Calculated properties

Sn4Te3Se, free-standing 2D crystal by LDA → theoretical band gap 0.7 eV
diamond (carbon), +3% biaxial strain in (001), no Poisson relaxation by PBEsol → theoretical band gap 3.2 eV; vs experimental value: unstrained C (diamond, Fd-3m): band gap 5.47 eV
SrNiOTe (Cmcm, no. 63), at 6 GPa by PBEsol (remark: doubtful: the average over energy may be far from the value at the Fermi level itself, and can even change the other way) → density of states within about 0.2 eV of the Fermi level 0.336 states/eV per atom
Ti4Nb2C3N3 (Pm, no. 6), +1.6% biaxial strain in (001), no Poisson relaxation by r²SCAN → density of states within about 0.4 eV of the Fermi level 0.328 states/eV per atom, energy relative to the unstrained cell 10.36 meV/atom, mean in-plane stress, positive in tension 10.08 GPa
LuCu4Al8 (I4/mmm, no. 139) by rSCAN → density of states within about 0.4 eV of the Fermi level 0.238 states/eV per atom
WS2 (tungsten disulphide), free-standing 2D crystal, in-plane ε_xx = ε_yy = -2% by SevenNet-0+D3(BJ) (machine-learned potential) → energy relative to the unstrained cell 13.15 meV/atom, mean in-plane stress, positive in tension -3.774 N/m
Ba2LaTaO6 (C2/m, no. 12) by revPBE (remark: doubtful) → hole mass (harmonic mean over directions) 2.005 m_e
ZnCl2 (zinc dichloride), free-standing 2D crystal by SCAN → electron affinity 2.8 eV
CdMgSeTe (P4/mmm) by PBEsol → lowest optical phonon at the zone centre (negative if imaginary) -28.98 cm⁻¹
spinel zirconium(IV) nitride by PBEsol (remark: doubtful) → static dielectric constant 116; vs experimental value: Zr3N4 (amorphous): static permittivity 36 (film, grown by atomic layer deposition)
Zr3WRu2Si3 (Amm2), +3% biaxial strain in the (001) plane by PBE → density of states within about 0.2 eV of the Fermi level 0.432 states/eV per atom, energy relative to the unstrained cell 28.97 meV/atom, mean in-plane stress, positive in tension 8.966 GPa
InAl3O6 (R3, no. 146) by SevenNet-l3i5+D3(BJ) (machine-learned potential) → volume 10 Å³/atom